DFT results

r²SCAN+rVV10 predicts that thortveitite-type calcium pyroarsenate has an average volume per atom of 14.2 A^3/atom.
r²SCAN+rVV10 predicts that BiIn3S6 (space group P21/m) has an average volume per atom of 23.1 A^3/atom.
DFT-r2SCAN gives Sr3Al2As4 (space group C2/c) an average volume per atom of 27.0 A^3/atom.
r²SCAN+rVV10 gives BaLa2Se4 (space group I-42d) an average volume per atom of 28.4 A^3/atom.
DFT-r2SCAN predicts that thulium tantalate (TmTaO4) (space group P2/c) has an average volume per atom of 11.8 A^3/atom.
DFT-r2SCAN predicts that MnFe6Ga6 (space group R-3m) has an average volume per atom of 13.5 A^3/atom.
DFT-r2SCAN gives GaZr4Se8 (space group R-3m) an average volume per atom of 27.0 A^3/atom.
In the lab, TiSe2 (P-3m1) shows a volume of 21.60 Å³/atom (diffraction). r²SCAN+rVV10 predicts that TiSe2 (space group R-3m) (no spin) has an average volume per atom of 22.7 A^3/atom.
Experimentally, ZrBr (R-3m) has a volume of 24.86 Å³/atom (diffraction). DFT-r2SCAN gives zirconium monobromide (ZrBr) (space group Fm-3m) (nonmagnetic calculation) an average volume per atom of 21.4 A^3/atom.
DFT-r2SCAN gives Ti8C2N3 (space group R-3m) an average volume per atom of 11.8 A^3/atom.
DFT-r2SCAN predicts that La3BiO2 (space group I4/mmm) has an average volume per atom of 23.9 A^3/atom.
DFT-HSE06 gives CaBi2SnO6 (space group R3) an average volume per atom of 15.1 A^3/atom.
DFT-r2SCAN predicts that NiZnGa (space group P42/mmc) has an average volume per atom of 14.7 A^3/atom.
DFT-r2SCAN predicts that Ti5Al2 (space group C2/m) has an average volume per atom of 16.7 A^3/atom.
r²SCAN+rVV10 gives MgZn2As2 (space group P-3m1) an average volume per atom of 18.7 A^3/atom.
DFT-r2SCAN gives TiPd2Cu (space group Pmmn) an average volume per atom of 14.1 A^3/atom.
r²SCAN+rVV10 predicts that InSiSe3 (space group P-31m) has an average volume per atom of 25.0 A^3/atom.
DFT-r2SCAN predicts that Cu2AgSn (space group P63/mmc) has an average volume per atom of 16.2 A^3/atom.
r²SCAN+rVV10 predicts that Pa2Os6B (space group Fm-3m) has an average volume per atom of 15.4 A^3/atom.
Experiment gives Pu (P21/m) a volume of 20.03 Å³/atom (diffraction). DFT-r2SCAN gives plutonium (Pu) (space group I4/mmm) an average volume per atom of 24.0 A^3/atom.
DFT-r2SCAN predicts that Sr2CuFeO6 (space group P4/mmm) has an average volume per atom of 11.1 A^3/atom.
DFT-r2SCAN predicts that CaCdO2 (space group Pnma) (nonmagnetic calculation) has an average volume per atom of 13.4 A^3/atom.
r²SCAN+rVV10 predicts that AuRu11O48 (space group P1) has an average volume per atom of 14.9 A^3/atom.
Experiment gives CoSb3 (Im-3) a volume of 23.05 Å³/atom (diffraction). DFT-r2SCAN gives cobalt triantimonide (CoSb3) (space group Im-3) an average volume per atom of 23.2 A^3/atom.